According to DFT (PBEsol), MnS2 in Pa-3 has a V/N of 13.4 Å3/atom.
According to AM05+SOC, L10 NiFe in #123 has a net magnetization of 1.60 μB per atom. As measured, NiFe (alloy, Fm-3m) has a saturation moment per atom of 1.64 μB (magnetic induction).
At the r2SCAN meta-GGA level, Ti4W2AlSn in #166 shows a density of states N(E) averaged over approximately E_F ± 0.2 eV of 0.444 states/eV per atom.
According to DFT (PBEsol), RuCoSi4 in #166 (20 GPa) has a V/N of 12.5 Å3/atom.
At the MACE-MPA-0 (machine-learned potential) level, Mn5S4Se in #160 shows a V/N of 23.6 Å3/atom.
At the r2SCAN+D4 level, rock-salt CdTe shows a density of states N(E) averaged over approximately E_F ± 0.2 eV of 0.337 states/eV per atom and an average v_F of 5.178 10⁵ m/s.
According to DFT (PBE), B1 VC has a density of states N(E) averaged over approximately E_F ± 0.2 eV of 0.569 states/eV per atom, an average v_F of 4.649 10⁵ m/s, a G_VRH of 218.2 GPa, a Young's modulus E in the Hill approximation of 529.1 GPa, a c11 of 648.6 GPa and a c12 of 135.9 GPa. In experiments on VC (Fm-3m), the shear modulus is 159 GPa and the Young's modulus is 430 GPa (polycrystal, ultrasonic).
At the DFT (PBE) level, Ge3Si3N8 in #174 ((0001)-plane biaxial strain: +1.5%, cell clamped out of plane) shows a strain energy E_s of 7.555 meV per atom and a mean in-plane stress σ_∥ (positive = tensile) of 7.000 GPa.
At the PET-OMat-S (machine-learned potential) level, ZrTiNb2N4 in #160 (under biaxial strain of -1% in the (0001) plane) shows a V/N of 10.9 Å3/atom.
At the DFT (PBE) level, In2GaAlO6 in Cm shows a V/N of 12.2 Å3/atom.
At the DFT-LDA level, In2PAs in #115 shows a V/N of 26.1 Å3/atom.
According to DFT (PBEsol), RuCuAl4 in #123 has a crystal density of 4.605 g/cm^3, an average nearest-neighbor distance of 2.518 Å, a cell parameter a of 4.270 Å, a c of 5.390 Å and an average Ru-site bond length (10 nearest neighbors) of 2.551 Å.
According to DFT (PBE), orthorhombic Mo2C (under biaxial strain of +1% in the (001) plane) (remark: doubtful: it includes the strain energy of another functional's geometry) has a strain energy E_s of -7.777 meV per atom.
At the DFT (PBEsol) level, Pd3PtSe4S4 in #2 shows a V/N of 20.2 Å3/atom.
At the rev-vdW-DF2 level, PbSiPAs in R3m (at 2 GPa) (remark: doubtful) shows a density of states N(E) averaged over approximately E_F ± 0.2 eV of 0.289 states/eV per atom.
According to DFT (PBE), Si6GeC5 in #157 (under biaxial strain of -2% in the (0001) plane) (remark: doubtful) has a strain energy E_s of 15.41 meV per atom.
At the PBE+U level, Ca2Mg2Fe6O13 in #6 shows a cell parameter a of 5.420 Å, a length of lattice vector b of 6.205 Å, a c of 8.556 Å and an angle between the a and c axes of the conventional cell of 99.70 °.
At the PET-MAD-S 1.6 (machine-learned potential) level, Nb2CuAl in Pmmm shows a V/N of 15.6 Å3/atom.
At the BLYP+D3 level, NaMg4LaAs4 in #10 shows a calculated minimum direct band gap of 1.013 eV.
At the DFT-LDA level, HfNi12Ga3 in #123 (under biaxial strain of +1% in the (001) plane) shows a largest local magnetic moment (spin contribution) of 0.000 μ_B, a strain energy E_s of 1.314 meV per atom and a mean in-plane stress σ_∥ (positive = tensile) of 2.016 GPa.
According to DFT (PBEsol), L12 Pd3Fe in Pm-3m has a density of states N(E) averaged over approximately E_F ± 0.2 eV of 0.880 states/eV per atom, an average v_F of 3.032 10⁵ m/s, a spin polarisation near the Fermi level of -44.74 % and a largest local magnetic moment (spin contribution) of 3.200 μ_B. Experimentally, Pd3Fe (Pm-3m) has an ordered moment of 2.73 μB (AuCu3 type, for Fe, literature value, atomic order possibly incomplete).
At the r2SCAN meta-GGA level, Zn2STe in #160 (uniaxial [0001] strain of +1.5%) shows a V/N of 23.9 Å3/atom.
According to DFT (PBEsol), AlScTa2O8 in #3 (uniaxial [001] strain of +2%) has an electron band mass of 1.65 m_0.
At the DFT (PBEsol) level, NaLiW2O4 in #12 (uniaxial [010] strain of +1.5%) (remark: doubtful) shows a strain energy E_s of 2.454 meV per atom.